Calculations on the point defect Ge_Sb (next to 3 Ag) in Ba2AgAuSb2 (No. 187) (1 in 8) with PET-OMat-S (machine-learned potential) yield an energy of substitution of 1.16 eV.
Calculations on the point defect V_Tl[0] in Pt5TlAs (No. 123) (28-atom cell, from the pure elements) with LAK (remark: doubtful: it includes the strain energy of another functional's geometry) yield a defect formation enthalpy ΔH_f of 0.21 eV.
With HSEsol, we obtain for the point defect C_i[0] in ZrV3Mo2N6 (No. 156) (48-atom cell) a DOS within ~0.4 eV of E_F of 0.346 states/eV per atom.
With r2SCAN+rVV10, we obtain for TaMoSe3Te (No. 25) a DOS within ~0.4 eV of E_F of 0.571 states/eV per atom.
Calculations on Hg2Zn3Se4Te (No. 160) with HSE06 yield a calculated E_g of 0.63 eV.
Calculations on MgZnGeSiAs4 (No. 82) with PBEsol+D3(BJ) yield an enthalpy of formation of -0.14 eV atom⁻¹.
Calculations on CsKC2(010) surface (No. 62) (14.6 Å film) with HISS (remark: doubtful: it includes the strain energy of another functional's geometry) yield a surface energy σ of 0.26 J m-2.
Calculations on Au3Ag(100) surface (No. 139) (6.1 Å film) with HISS yield a calculated E_g of 0.00 eV.
With PBEsol, we obtain for Cd substituting for Al (site 3 of 6) in Al4As3Sb (Cm) (1 in 24) a calculated largest spacing between adjacent energy levels near the Fermi level of 1.063 eV and a calculated gap between the highest occupied and lowest unoccupied levels of 0.000 eV.
With HSE06, we obtain for CaNi4Sb2(100) surface (No. 136) (3.8 Å film) a calculated E_g of 0.00 eV.
Calculations on a thin (001)-oriented layer of FeRh2Al8 (about 11 Å thick (on the ordered crystal's own axes)) with r2SCAN (remark: not the ground state; doubtful) yield a DOS spin polarization near E_F of 1.99 %.
Calculations on the (0001) surface of Co2Ga2Sn (P-3m1) (14.6 Å film) with HSE06 (remark: doubtful: it includes the strain energy of another functional's geometry) yield a surface energy σ of 1.63 J m-2.
With PET-MAD-S 1.6 (machine-learned potential), we obtain for the (010) surface of Ca2RhGeSn (C2/m) (6.6 Å film) a surface energy σ of 1.06 J m-2.
With PET-OMAD-S (machine-learned potential), we obtain for Y3PtZn3Si2 (P-62m) an enthalpy of formation of -0.80 eV atom⁻¹.
With r2SCAN, we obtain for MgPbSnS3(11-20) surface (No. 156) (9.9 Å film) (remark: doubtful: it includes the strain energy of another functional's geometry) a surface energy σ of 0.36 J m-2.
With HSE06, we obtain for the point defect Ni_Pb in galena (PbS) (No. 225) (1 in 16) a calculated largest spacing between adjacent energy levels near the Fermi level of 0.966 eV, a calculated gap between the highest occupied and lowest unoccupied levels of 0.966 eV, a net spin magnetisation per cell of 2 μB and a largest on-site spin moment of 1.570 μB. In experiments on undoped PbS (Fm-3m), the band gap is 0.41 eV (powder, diffuse reflectance).